Compound  Symmetry  Case  Method  Remark  Result  measured
In4N3P  Pm  -  r²SCAN+SOC  -  volume 18 Å3/atom  -
RhAgCu4  P4/mmm  -  PET-OMAD-S (machine-learned potential)  -  Voigt–Reuss–Hill shear modulus 43.71 GPa; VRH-averaged elastic modulus E 120.2 GPa; c11 215.0 GPa; c12 117.4 GPa; c13 153.2 GPa; c33 165.6 GPa  -
NiMoSi2  P4/nmm  -  DFT-PBEsol  without LO-TO splitting  highest-frequency Γ mode without LO–TO splitting 457 cm-1  -
Ga2In4As3Sb3  P3m1  ε_[1-100] = -1%, uniaxial  DFT-PBEsol  without LO-TO splitting  highest-frequency Γ mode without LO–TO splitting 242 cm-1  -
SnTe2  P-3m1  -  r²SCAN+rVV10  -  calculated electronic band gap 0.0 eV  -
SnI2  P3m1  +2.25% shear strain between [0001] and [1-100]  rVV10  without LO-TO splitting  highest-frequency Γ mode without LO–TO splitting 143 cm-1  -
LaZnSi  P63/mmc  -  optB86b-vdW  -  enthalpy of formation -0.7 eV per atom  -
Al2BiLaO6  Imm2  ε_[100] = +3%, uniaxial  DFT-PBEsol  -  volume 11 Å3/atom  -
Al3Cu2  P-3m1  ε_[11-20] = +1%, uniaxial  PET-MAD-S 1.6 (machine-learned potential)  -  E_strained − E_unstrained 0.600 meV/atom; axial stress under uniaxial loading (tensile positive) 1.382 GPa  -
Hg3CdTe4  R3m  pressure: 2 GPa  DFT-HSE06  -  volume 34 Å3/atom  -
vulcanite CuTe  Pmmn  +4.5% biaxial strain in the (001) plane  HSE06+D3(BJ)  -  calculated electronic band gap 0.0 eV  -
Zn2Mg2S3Te  R3m  -  DFT (LDA)  -  calculated electronic band gap 0.2 eV  -
Rh3Ga2Al  P4/mmm  -  DFT-HSE06  -  calculated electronic band gap 0.0 eV  -
tetragonal SrZrO3  I4/mcm  -  rigid-ion Morse (force field)  -  volume 14 Å3/atom  SrZrO3 (Pnma): volume = 13.79 Å³/atom (diffraction)
Co2Si  Fm-3m  +2% biaxial strain in the (001) plane  DFT-PBEsol  -  frequency of the lowest Γ-point optical mode (negative values denote imaginary frequencies) 228.5 cm-1  -
Ir3Mg  Imm2  -  DFT-PBEsol  -  transverse acoustic velocity v_T in polycrystalline form 2.815 km/s; Θ_D (elastic) 385.3 K  -
Sn2Ca2SbP  P4mm  -  DFT-PBEsol  -  B_0 43 GPa  -
Ca10CuAg  I4/mmm  -1.2% biaxial strain in the (110) plane  DFT (LDA)  -  density of states within about 0.4 eV of the Fermi energy 1.030 states/eV per atom; E_strained − E_unstrained 1.205 meV/atom; mean in-plane stress (negative in compression) -0.617 GPa  -
BeO  P4_2/mnm  -  DFT-r2SCAN  -  lattice parameter a 4.604 Å; unit cell dimension c 2.683 Å; mass per unit volume 2.921 g/cm³; mean NN distance 1.614 Å  a = 4.75, c = 2.74 Å (β), density = 2.69 g/cm³ (beta, tetragonal)
Mg2Zn3S4Se  Imm2  -  r²SCAN+rVV10  -  reciprocal of the direction-averaged inverse hole effective mass 0.596 m₀  -
AlCaAgTe3  P1  -  DD-RSH-CAM  -  calculated electronic band gap 2.1 eV  -
Ti3VC4  Pm-3m  -  PET-OMAD-S (machine-learned potential)  -  B_0 256 GPa  -
L21 AlCo2Ta  -  (001) in-plane biaxial strain of -2.25%  DFT-HSE06  without LO-TO splitting  highest-frequency Γ mode without LO–TO splitting 340 cm-1  -
SiTeS  Ima2  -  r²SCAN+D3(BJ)  -  reciprocal of the direction-averaged inverse hole effective mass 0.991 m₀; largest normal-mode wavenumber at the simulation cell's Brillouin-zone center 558.8 cm-1  -
Mg2CdZnO4  R-3m  -  DFT (LDA)  -  frequency of the lowest Γ-point optical mode (negative values denote imaginary frequencies) 102.3 cm-1  -
Ru2YB2  I4/mmm  -  DFT-r2SCAN  -  frequency of the lowest Γ-point optical mode (negative values denote imaginary frequencies) 101.7 cm-1  -
In3Cr2NbHf6  Cmmm  -  HSEsol  -  calculated electronic band gap 0.0 eV  -
4H-ZnS  -  ε_[11-20] = -2%, uniaxial  DFT (LDA)  -  E_strained − E_unstrained 2.432 meV/atom; axial stress under uniaxial loading (tensile positive) -2.096 GPa  -
Ge3Si7  R3m  +1.5% biaxial strain in the (0001) plane  MACE-MPA-0 (machine-learned potential)  -  volume 22 Å3/atom  -
YCsSe2  P-3m1  -  PET-OMAD-S+D3(BJ) (machine-learned potential)  without LO-TO splitting  highest-frequency Γ mode without LO–TO splitting 214 cm-1  -
SrMgO2  P3121  -  DFT-HSE06  -  calculated E_g^dir 4.968 eV; Voigt–Reuss–Hill shear modulus 42.73 GPa; VRH-averaged elastic modulus E 111.4 GPa; c11 159.9 GPa; c12 77.47 GPa; c13 57.37 GPa  -
Co2NiRu5  I4/mmm  -  DFT-r2SCAN  -  enthalpy of formation 0.2 eV per atom  -